According to BEEF-vdW, ordered Nb$_{0.5}$Ta$_{1.5}$Si (Fmm2) has a mean density of states in a window of roughly ±0.2 eV centred on E$_F$ of 0.599 states/eV per atom.

According to LAK, As1 Ca1 Sn2 (P4/mmm) (using the CaSn$_2$Sb cell parameters) has a mean density of states in a window of roughly ±0.2 eV centred on E$_F$ of 0.521 states/eV per atom and a mean Fermi velocity ⟨v$_F$⟩ of 7.282 10⁵ m/s.

According to r²SCAN, Al1 N7 Sc5 Y1 (R3m) (ε_[1$\bar{1}$00] = -1%, uniaxial) has a mean transverse strain ε$_{trans}$ of 0.220 %.

At the r²SCAN level, AgP2 (P21/c) (+2% biaxial strain in the (100) plane, other dimensions held) shows an energy relative to the unstrained structure of 8.181 meV/atom and an average in-plane stress (σ$_{xx}$ + σ$_{yy}$)/2 (tensile > 0) of 3.310 GPa.

At the DFT-LDA level, Ag2 Ge1 La1 Sn1 (I4mm) shows an atomic volume of 21.5 Å^3/atom.

According to PBEsol+SOC, CaYCuZn (F-43m) has a mean density of states in a window of roughly ±0.2 eV centred on E$_F$ of 0.622 states/eV per atom and a mean Fermi velocity ⟨v$_F$⟩ of 4.625 10⁵ m/s.

At the GGA-PBEsol level, Ag2 N1 Sr4 (I4/mmm) shows a softest optical mode frequency at q = 0 (negative if unstable) of 54.08 cm-1, a phonon-limited basal-plane resistivity at 300 K of 28.17 μΩ·cm, a 300 K lattice-scattering resistivity along c of 43.58 μΩ·cm, an electron-phonon coupling constant λ of 0.231 and an electron mean free path at 300 K of 10.61 nm.

At the WC level, Ca1 Ge1 (Cmcm) (+3% (001) biaxial strain) (remark: doubtful) shows a mean Fermi velocity ⟨v$_F$⟩ of 3.699 10⁵ m/s.

At the RPA@r²SCAN level, RbLiCdO2 (P3m1) shows an E$_{form}$ of -1.47 eV/atom.

According to HSE, CsCuSe (Cmcm) (+2.4% uniaxial strain along [100], other dimensions held) has a softest optical mode frequency at q = 0 (negative if unstable) of 22.52 cm-1.

At the DFT-LDA level, As1 B6 P2 Sb3 (P3m1) ((10$\bar{1}$0) in-plane biaxial strain of -2.4%, no out-of-plane cell relaxation) shows an energy relative to the unstrained structure of 19.66 meV/atom and an average in-plane stress (σ$_{xx}$ + σ$_{yy}$)/2 (tensile > 0) of -9.330 GPa.

At the rVV10 level, N1 Nb1 Ta1 (P$\bar{3}$m1) shows an atomic volume of 14.0 Å^3/atom.

According to v2-sregTM, antifluorite lithium telluride (Fm$\bar{3}$m) (-1% (001) biaxial strain) has a computed minimum direct band gap of 3.611 eV.

At the r²SCAN level, CaSnO3 (R-3) shows an atomic volume of 13.4 Å^3/atom. Experiment gives it a volume of 13.29 Å³/atom (diffraction).

According to HISS, N5 Nb2 V1 Zr2 (P3m1) (using the Ta$_2$Nb$_2$VN$_5$ cell parameters) has a mean density of states in a window of roughly ±0.2 eV centred on E$_F$ of 0.269 states/eV per atom.

At the r²SCAN+rVV10 level, AgMnInTe3 (P1) (-3% biaxial strain in the (100) plane) shows a max. atomic spin moment m$_s$ of 4.428 μ_B.